DFT results

Q: What does OFR2 give for CuSe (#59)?
A: The density of electronic states g(E) within roughly 0.2 eV on either side of the Fermi level is 0.485 states/eV per atom.

Task: estimate the PET-OMat-S (machine-learned potential) result for Cu2InSb (#166).
Answer: formation energy from the elements 0.18 eV atom⁻¹

Q: What does SevenNet-l3i5 (machine-learned potential) give for B2CrFe (#38)?
A: The V/N is 8.3 Å^3/atom.

Task: estimate the DFT (PBEsol) result for BeN4Sn2Zn (#82).
Answer: electron effective mass m* 0.09 m₀

Task: estimate the PET-OMat-S (machine-learned potential) result for MoN2Ta3 (#156).
Answer: shear modulus (VRH average) 65.43 GPa, Young's modulus (Voigt–Reuss–Hill average) 180.6 GPa, single-crystal elastic constant C11 355.0 GPa, single-crystal elastic constant C12 164.4 GPa, single-crystal elastic constant C13 205.1 GPa and single-crystal elastic constant C33 417.2 GPa

Task: estimate the rev-vdW-DF2 result for KSSe2Sn (#2) (remark: doubtful: it includes the strain energy of another functional's geometry).
Answer: KSnS3–KSnSe3 mixing energy (P-1 endmembers as reference) 12.27 meV atom⁻¹

Task: estimate the optB88-vdW result for NaLi3H4Se4 (C2).
Answer: calculated energy gap 2.74 eV

Q: What does SOGGA give for Ba2MgSe6SrZn2 (#12)?
A: The electron effective mass m* is 0.39 m₀.

Task: estimate the DFT (PBEsol) result for Ga5NAs4 (I-4m2).
Answer: bulk modulus K 81 GPa

Task: estimate the HSE06 hybrid DFT result for wurtzite CdS (+1.5% [1-100] uniaxial strain).
Answer: calculated direct gap E_g,dir 1.950 eV
As measured, unstrained CdS (P63mc) has a band gap of 2.58 eV (at 1.3 K).

Q: What does rMGGAC give for ILiO6Sr2 (#148) (remark: doubtful)?
A: The hole conductivity effective mass (directional harmonic mean) is 2.019 m₀.

Q: What does HSE06 hybrid DFT give for YNbO4 (P2/c)?
A: The calculated direct gap E_g,dir is 5.327 eV.
In experiments on YNbO4 (C2/c), the optical gap is 4.4 eV (luminescence excitation spectrum).

Q: What does r2SCAN meta-GGA give for Rb2NaIrCl6 (Fm-3m)?
A: The calculated energy gap is 1.96 eV.

Task: estimate the DFT (PBEsol) result for TeZn (#181) (+2.4% biaxial (11-20) strain at constant perpendicular cell length) (remark: without LO-TO splitting).
Answer: highest phonon wavenumber at q = 0 (without LO–TO splitting) 181 cm⁻¹
Measurements on unstrained TeZn (zinc blende, F-43m) find a highest zone-centre phonon of 177 cm⁻¹ (single crystal, 300 K, off-resonance Raman).

Task: estimate the r2SCAN meta-GGA result for AlB2-type B2V (#191).
Answer: V/N 7.8 Å^3/atom
In experiments on it, the volume is 7.82 Å³/atom (diffraction).

Task: estimate the DFT (PBEsol) result for Ta2WTi2 (I4mm).
Answer: density of electronic states g(E) within roughly 0.2 eV on either side of the Fermi level 1.712 states/eV per atom, free-carrier plasma energy averaged over all directions 6.032 eV, in-plane Drude plasma frequency 6.728 eV, bare c-axis plasma frequency ω_p,c 4.315 eV, direction-averaged ρλ 5.185 10⁻¹⁶ Ω m² and in-plane ρλ product 4.234 10⁻¹⁶ Ω m²

Task: estimate the r2SCAN meta-GGA result for PtRhW (#107).
Answer: formation energy from the elements -0.25 eV atom⁻¹

Q: What does optB88-vdW give for ordered Hf0.5Ti0.5Ga (#123)?
A: The formation energy from the elements is -0.45 eV atom⁻¹.

Q: What does HSE06 hybrid DFT give for CdF6Na3 (#146)?
A: The min. optical phonon freq. at Γ (imag. as negative) is -126.7 cm⁻¹.

Q: What does PET-MAD-S 1.6 (machine-learned potential) give for Rb4PdPtH4 (Cmmm)?
A: The min. optical phonon freq. at Γ (imag. as negative) is 37.69 cm⁻¹.

Task: estimate the rVV10 result for BrSTb (#59) (remark: not the ground state).
Answer: formation energy from the elements -2.17 eV atom⁻¹

Task: estimate the HSE06+BSE result for AlCl4Li (#82).
Answer: binding energy of the first direct exciton 1.906 eV, photon energy of the first optically allowed exciton resonance 5.966 eV and n(589 nm) with excitonic effects 1.654

Task: estimate the r2SCAN meta-GGA result for RbKAg2Te2 (P-3m1).
Answer: formation energy from the elements -0.77 eV atom⁻¹

Task: estimate the r2SCAN meta-GGA result for B7NP6 (#119).
Answer: formation energy from the elements -0.39 eV atom⁻¹

Q: What does WC give for Mo2Ru3Ir2Rh (Amm2)?
A: The density of electronic states g(E) within roughly 0.2 eV on either side of the Fermi level is 0.560 states/eV per atom.

Q: What does HSE06 hybrid DFT give for BaHfSe3 (#2) (remark: without LO-TO splitting)?
A: The highest phonon wavenumber at q = 0 (without LO–TO splitting) is 229 cm⁻¹.

Task: estimate the PET-OMAD-S (machine-learned potential) result for CuRh2Si (#225).
Answer: formation energy from the elements -0.59 eV atom⁻¹

Q: What does HSE06 hybrid DFT give for half-Heusler ScAuSn (F-43m)?
A: The V/N is 22.5 Å^3/atom.
Experiment gives ScAuSn (F-43m) a volume of 22.04 Å³/atom (diffraction).

Task: estimate the PBEsol+DMFT result for CoCu2In2 (#156) (at 16 GPa).
Answer: largest paramagnetic-state d-shell local moment at long times 0.360 μ_B, largest instantaneous d-electron local moment 1.397 μ_B and QP mass enhancement 1.435

Task: estimate the r2SCAN meta-GGA result for PSbSnSr2 (#11).
Answer: V/N 33.7 Å^3/atom

Q: What does HSE06 hybrid DFT give for NiRu2W (#123)?
A: The formation energy from the elements is -0.03 eV atom⁻¹.

Q: What does DFT (PBEsol) give for MnPt5 (#123) (remark: not the ground state; without LO-TO splitting)?
A: The highest phonon wavenumber at q = 0 (without LO–TO splitting) is 257 cm⁻¹.